K₂NaAg₃C₆N₆ (space group P-31m)
functional: r2SCAN
V/N: 19.8 A^3/atom
expt.: volume = 20.51 Å³/atom (diffraction)

cesium tin chloride (CsSn₂Cl₅) (space group I4/mcm)
functional: r2SCAN
V/N: 31.7 A^3/atom
expt.: volume = 30.91 Å³/atom (diffraction)

cesium iron nickel antimonide (CsFeNiSb₂) (space group Pmma)
functional: r2SCAN
V/N: 28.4 A^3/atom

potassium zirconium nitride (KZr₂N₃) (space group I4/mmm)
functional: PBE
V/N: 15.9 A^3/atom

rock-salt CsCl (space group Fm-3m)
functional: optB86b-vdW
V/N: 41.3 A^3/atom
expt.: volume = 43.24 Å³/atom (diffraction)

bismuth indium sulfide (BiInS₃) (space group Pnma)
functional: r2SCAN+rVV10
V/N: 24.8 A^3/atom

thorium cobalt aluminum carbide (Th₂Co₂AlC) (space group Immm)
functional: r2SCAN
V/N: 18.3 A^3/atom

CaBi2 (space group Cmcm)
functional: r2SCAN+rVV10
V/N: 30.6 A^3/atom
expt.: volume = 30.82 Å³/atom (diffraction)

manganese uranium nitride (MnUN₂) (space group Pmmn)
functional: r2SCAN
V/N: 14.1 A^3/atom

CoSr₂SbO₆ (space group P4/m)
functional: r2SCAN
V/N: 12.4 A^3/atom

ScAuSi (space group P-6m2)
functional: PBE
V/N: 17.9 A^3/atom
expt.: volume = 17.42 Å³/atom (diffraction)

B2 Mg₀.₅Hg₀.₅
functional: r2SCAN
V/N: 20.5 A^3/atom
expt.: volume = 20.35 Å³/atom (diffraction)

TaPO₂N₂ (space group Fdd2)
functional: r2SCAN+rVV10
V/N: 10.1 A^3/atom

lutetium copper sulfide (LuCu₃S₃) (space group C2/m)
functional: PBE
V/N: 18.5 A^3/atom

NbLaSiO (space group P4/nmm)
functional: r2SCAN
V/N: 20.1 A^3/atom

MnMo5O12 (space group P-1)
functional: r2SCAN+U
V/N: 11.3 A^3/atom

strontium calcium rhodium germanide (SrCaRh₄Ge₄) (space group P4/mmm), no spin
functional: r2SCAN
V/N: 18.5 A^3/atom

lutetium hafnium oxide (Lu₂Hf₅O₁₃) (space group P1)
functional: PBE
V/N: 11.9 A^3/atom

manganese chromium bromide (MnCrBr₄) (space group P2₁2₁2)
functional: r2SCAN+U+rVV10
V/N: 26.5 A^3/atom

AlCrVO7 (space group P21)
functional: r2SCAN
V/N: 14.3 A^3/atom

magnesium indium bromide (Mg₂In₃Br₁₁) (space group R-3m)
functional: r2SCAN
V/N: 36.9 A^3/atom

CsBi2CuS4 (space group Cmc21)
functional: PBE
V/N: 27.6 A^3/atom
expt.: volume = 26.35 Å³/atom (diffraction)

Fe3As (space group I4/mmm)
functional: r2SCAN
V/N: 12.6 A^3/atom

La-Ni-Zn compound LaNiZn (space group P-62m)
functional: PBE
V/N: 20.1 A^3/atom